Simulation summary

r²SCAN gives VCrPtGa (space group F-43m) a maximum local moment m_max of 2.20 μ_B, a μ0M of 0.03 T and a magnitude of the spin polarization at the Fermi level of 42 %.
r²SCAN predicts that CsAgBr3 (space group C2/m) has a maximum local moment m_max of 0.25 μ_B, a μ0M of 0.00 T, a magnitude of the spin polarization at the Fermi level of 0.0 % and an energy advantage of parallel spin alignment over the best alternative arrangement of -10 meV per magnetic atom.
r²SCAN predicts that AcCmIn2Po4 (space group I-4m2) has a maximum local moment m_max of 6.93 μ_B, a μ0M of 0.00 T and an energy advantage of parallel spin alignment over the best alternative arrangement of -9 meV per magnetic atom.
r²SCAN+U+rVV10 gives rhombohedral LaFeO3 (space group R-3c) a maximum local moment m_max of 3.91 μ_B, a μ0M of 0.00 T and an energy advantage of parallel spin alignment over the best alternative arrangement of -259 meV per magnetic atom. In the lab, LaFeO3 (Pnma) shows an ordered moment of 4.65 μB (for Fe, 43 K, neutron powder diffraction). In the lab, LaFeO3 (orthoferrite (perovskite), Pnma) shows a saturation magnetisation of 0.00829 T (298 K, weak net moment of canted antiferromagnet).
r²SCAN+U predicts that Mn3O4 (space group C2/c) has a maximum local moment m_max of 4.06 μ_B and a μ0M of 0.00 T. As measured, Mn3O4 (body-centred tetragonal, I41/amd) has a saturation magnetisation of 0.274 T (0 K). As measured, Mn3O4 (hausmannite, I41/amd) has an ordered moment of 3.25 μB (for Mn, 4.7 K, octahedral B' site).
r²SCAN+rVV10 gives AgInCr2Te4 (space group I-42m) a maximum local moment m_max of 3.68 μ_B, a μ0M of 0.37 T, a magnitude of the spin polarization at the Fermi level of 100 % and an energy advantage of parallel spin alignment over the best alternative arrangement of 46 meV per magnetic atom.
r²SCAN predicts that URhGe2 (space group Immm) has a maximum local moment m_max of 2.47 μ_B, a μ0M of 0.00 T, a magnitude of the spin polarization at the Fermi level of 0.0 % and an energy advantage of parallel spin alignment over the best alternative arrangement of -24 meV per magnetic atom. In experiments on it, the saturation moment per atom is 0.192 μB (single crystal, 2 K, SQUID magnetometry).
GGA-PBE gives KFeO2 (space group I-42d) a maximum local moment m_max of 3.20 μ_B, a μ0M of 0.00 T and an energy advantage of parallel spin alignment over the best alternative arrangement of -640 meV per magnetic atom. When KFeO2 (Pbca) is measured, the ordered moment is 3.91 μB (for Fe, neutron powder diffraction).
r²SCAN gives ScCrF6 (space group R-3) a maximum local moment m_max of 2.39 μ_B, a μ0M of 0.00 T and an energy advantage of parallel spin alignment over the best alternative arrangement of -1 meV per magnetic atom.
r²SCAN predicts that Ba3SrFe4O10 (space group C2) has a maximum local moment m_max of 3.45 μ_B, a μ0M of 0.00 T and an energy advantage of parallel spin alignment over the best alternative arrangement of -325 meV per magnetic atom.
r²SCAN gives W2CoB (space group Cmcm) a maximum local moment m_max of 1.08 μ_B, a μ0M of 0.00 T, a magnitude of the spin polarization at the Fermi level of 0.0 % and an energy advantage of parallel spin alignment over the best alternative arrangement of -21 meV per magnetic atom.
r²SCAN+U predicts that Ca2CoO4 (space group P21/c) (remark: the magnetic order is undecided) has a maximum local moment m_max of 2.35 μ_B, a μ0M of 0.00 T and an energy advantage of parallel spin alignment over the best alternative arrangement of 0.0 meV per magnetic atom.